Computed values

- ScPdCuSn (F-43m): HSE12s average volume per atom 17.0 Å^3/atom
- SnSi2Ge4C (Pm): DFT-PBEsol average volume per atom 20.0 Å^3/atom
- half-Heusler MgPtSb (F-43m): r2SCAN-L average volume per atom 21.0 Å^3/atom
- PbZn3Te4 (P-43m): DFT-r2SCAN average volume per atom 33.0 Å^3/atom
- Sc2AgGa3 (Pmm2): DFT-HSE06 average volume per atom 18.2 Å^3/atom
- SrLa (P-6m2): DFT-PBEsol average volume per atom 41.3 Å^3/atom
- NaIn3P2Te2 (P-4m2), -1% biaxial strain in the (001) plane: CHGNet 0.3.0+D3(BJ) (machine-learned potential) average volume per atom 31.0 Å^3/atom
- YAg2Ga2 (I4/mmm): DFT-PBEsol average volume per atom 19.0 Å^3/atom
- HfV2Rh9 (P-3m1): HISS average volume per atom 13.6 Å^3/atom
- Re2CoAl3 (P4/mmm): MACE-MPA-0 (machine-learned potential) average volume per atom 13.2 Å^3/atom
- CsCdSb (P63/mmc): PET-OMAD-S+D3(BJ) (machine-learned potential) average volume per atom 36.7 Å^3/atom
- Ge2BiSbSe5 (Cm), -0.5% uniaxial strain along [100]: DFT-HSE06 average volume per atom 27.4 Å^3/atom
- In2AlAs2Bi (Cm): PET-OMat-S (machine-learned potential) average volume per atom 30.5 Å^3/atom
- Au6As3Te2Se (Cm): DFT-PBEsol average volume per atom 20.9 Å^3/atom
- Sc2CSb (P63/mmc): DFT-PBEsol average volume per atom 17.5 Å^3/atom
- NbMo2Se2Te4 (P3m1), -4.5% biaxial strain in the (0001) plane: rVV10 average volume per atom 24.2 Å^3/atom
- Al3InN2PAs (Pmm2): MACE-MPA-0 (machine-learned potential) (remark: doubtful: it relaxed to a cell whose proportions differ from the given one's by over 8%) average volume per atom 16.5 Å^3/atom
- Na2AcYS4 (P2/m): DFT-HSE06 average volume per atom 25.1 Å^3/atom
- Sr2MoO5 (C2), at 6 GPa: PET-OMAD-S (machine-learned potential) average volume per atom 15.5 Å^3/atom
- VMo2 (C2/m): DFT-r2SCAN average volume per atom 14.8 Å^3/atom
- MgPd2Zn (P4/mmm): SevenNet-0 (machine-learned potential) (remark: doubtful: it relaxed to a cell whose proportions differ from the given one's by over 8%) average volume per atom 15.4 Å^3/atom
- AlTe (R-3m): rVV10 average volume per atom 32.2 Å^3/atom
- SrGeN2 (I-42d): DFT-r2SCAN average volume per atom 14.4 Å^3/atom
- CdHgZn4S2Te4 (C222): DFT-HSE06 average volume per atom 27.6 Å^3/atom
- Ir2Si3 (P-3m1): HSEsol average volume per atom 14.1 Å^3/atom
- HgO (R3m): DFT-PBEsol average volume per atom 17.2 Å^3/atom; vs lab value: HgO (Imm2): volume = 16.13 Å³/atom (diffraction)
- MgPb3Sn2Te6 (C2/m), at 2 GPa: DFT-HSE06 average volume per atom 31.0 Å^3/atom
- Pd (R-3m): DFT-r2SCAN average volume per atom 15.0 Å^3/atom; vs lab value: Pd (Fm-3m): volume = 14.71 Å³/atom (diffraction)
- InSe3 (P1): rVV10 average volume per atom 29.8 Å^3/atom
- Ga3As2Sb (Cm): DFT-r2SCAN average volume per atom 24.7 Å^3/atom
- MgCd2ZnSe4 (Amm2): SG4 average volume per atom 26.2 Å^3/atom
- CaGa2O4 (P21): DFT-PBEsol average volume per atom 13.4 Å^3/atom; vs lab value: CaGa2O4 (P21/c): volume = 13.29 Å³/atom (diffraction)